In experiments on unstrained CsSnI3 (Pnma), the volume is 43.59 Å³/atom (300 K, diffraction). PBEsol predicts that alpha-CsSnI3 [Pm-3m] (+1.2% uniaxial strain along [111]) has an average volume per atom of 47 A^3/atom.
LDA gives ScInCS [P3m1] (remark: doubtful) a directionally averaged hole effective mass (harmonic mean) of 0.386 m0.
PBE predicts that SnSi2CGe2 [Imm2] ([010] axis strained by +2.4%, remaining dimensions unchanged) has a density of states within about 0.2 eV of the Fermi energy of 0.016 states/eV per atom, an E(ε) − E(0) of 6.410 meV atom⁻¹ and an axial stress under uniaxial loading (tensile positive) of 4.211 GPa.
PBE gives MnPtNi6 [P4/mmm] a magnetization M of 0.9 μB/atom.
WC predicts that lacunar spinel Mo4AlS8 [F-43m] (remark: doubtful: the smearing may have much effect on the result) has a magnetization M of 0.0 μB/atom.
LDA gives ordered Sn0.375Si0.625 [R3m] (biaxially strained by +0.8% in the (0001) plane) a lattice strain perpendicular to the (0001) planes of -0.376 %.
r²SCAN gives C3Si5 [P3m1] a formation energy from the elements of 0.1 eV/atom.
LDA predicts that CdSnO3 [C2/m] has an average volume per atom of 14 A^3/atom.